First-principles data

In the lab, Ba2In2O5 (Ima2) shows an optical gap of 2.94 eV (at an unstated temperature, by diffuse reflectance spectroscopy, on a polycrystal). Ba2In2O5 (space group Ima2) was studied in TASK, where its computed electronic band gap equals 2.33 eV.
Cu$_2$HgSiTeS$_3$ (space group Cm) was studied in HSE, where its computed electronic band gap equals 1.21 eV.
ZnGeO$_3$ ilmenite was studied in DD-r2SCANH with spin-orbit coupling, where its computed electronic band gap equals 5.61 eV.
La2Si3O9 (space group P-1) was studied in HSE, where its computed electronic band gap equals 6.25 eV.
Zr2Se3S3 (space group Pm) was studied in DD-r2SCANH with spin-orbit coupling, where its computed electronic band gap equals 1.49 eV.
Measurements on LiMgBi (F-43m) find a band gap of 0.4 eV (antifluorite type). Within HSE, half-Heusler LiMgBi is found to have a computed electronic band gap of 1.12 eV.
PbMnO(BO3) (space group Pnma) was studied in r2SCAN+U, where its computed electronic band gap equals 0.88 eV.
YAlSe$_3$ (space group Pm) was studied in r²SCAN, where its computed electronic band gap equals 2.07 eV.
Measurements on Na2Ti3O7 (P21/m) find an optical gap of 3.7 eV (pristine, undoped, UV-vis diffuse reflectance). Na$_2$Ti$_3$O$_7$ (space group P2$_1$/m) was studied in r²SCAN, where its computed electronic band gap equals 3.57 eV.
VMo$_2$O$_6$ (space group Pmn2$_1$) was studied in r2SCAN+U, where its computed electronic band gap equals 0.00 eV.
Within HSE, ordered Hf$_{0.875}$Ti$_{0.125}$O$_2$ (space group P1) is found to have a computed electronic band gap of 4.75 eV.
ordered Mg$_{0.5}$Hg$_{0.5}$Te (space group R3m) was studied in DD-r2SCANH with spin-orbit coupling, where its computed electronic band gap equals 0.91 eV.
Within HSE, alarsite (AlAsO$_4$) is found to have a computed electronic band gap of 6.28 eV.
Within r2SCAN+rVV10, MgPdZn2 (space group I4/mmm) is found to have a computed electronic band gap of 0.00 eV.
TiNb$_2$O$_6$ (space group P4$_2$nm) was studied in r²SCAN, where its computed electronic band gap equals 0.06 eV.
When Sr2V2O7 (P-1) is measured, the band gap is 2.97 eV (powder, UV-visible absorption edge). Within G0W0 with spin-orbit coupling, triclinic Sr$_2$V$_2$O$_7$ is found to have a computed electronic band gap of 6.00 eV.
Within HSE06+D3, ScSbS3 (space group P21/m) is found to have a computed electronic band gap of 1.15 eV.
Within HSE, Cu$_2$HgIn$_2$S$_5$ (space group C222$_1$) is found to have a computed electronic band gap of 1.05 eV.
Cu$_4$HfTe$_4$ (space group P-43m) was studied in HSE, where its computed electronic band gap equals 2.17 eV.
Within r2SCANh, antifluorite Na$_2$O is found to have a computed electronic band gap of 3.41 eV.
In the lab, K2ZnTe2 (Ibam) shows a band gap of 3.0 eV (powder, optical). Within HSE, K$_2$ZnTe$_2$ (space group Ibam) is found to have a computed electronic band gap of 2.92 eV.
ordered Mg$_{0.25}$Hg$_{0.25}$Cd$_{0.5}$S (space group Pmn2$_1$) was studied in r2SCAN+rVV10, where its computed electronic band gap equals 1.69 eV.
Within HSE, MgB$_{12}$ (space group Fm-3m) is found to have a computed electronic band gap of 1.05 eV.
Hf2ZrGeO8 (space group I-42m) was studied in HSE, where its computed electronic band gap equals 6.01 eV.
Ir3Zn5 (space group Amm2) was studied in r²SCAN, where its computed electronic band gap equals 0.00 eV.
Within r²SCAN, TiNbTc$_2$ (space group Fm-3m) is found to have a computed electronic band gap of 0.00 eV.
CuGa$_2$AsS$_2$ (space group I-4m2) was studied in HSE, where its computed electronic band gap equals 1.14 eV.
Ge$_3$Te$_4$ (space group R-3m) was studied in HSE, where its computed electronic band gap equals 0.00 eV.
Within HSE, InGeSe$_3$ (space group R-3) is found to have a computed electronic band gap of 1.41 eV.
Within B3LYP, ordered CdTe$_{0.25}$Se$_{0.75}$ (space group P-43m) is found to have a computed electronic band gap of 1.44 eV.
LiNb$_2$O$_5$ (space group P2$_1$/c) was studied in r2SCANh, where its computed electronic band gap equals 1.01 eV.
SiSeS (space group P21/c) was studied in HSE, where its computed electronic band gap equals 3.70 eV.